Computed values

Crystal  Space group  Case  expt.  Functional  Remark  Result
c-Zr3N4  I-43d  +1% biaxial strain in the (110) plane  unstrained Zr3N4 (I-43d): volume 10.94 Å³/atom (diffraction)  GAM  -  volume 11.7 Å³ per atom
Hf3S5Te  R3  -  -  r2SCAN+rVV10  doubtful: it includes the strain energy of another functional's geometry  formation energy -1.72 eV per atom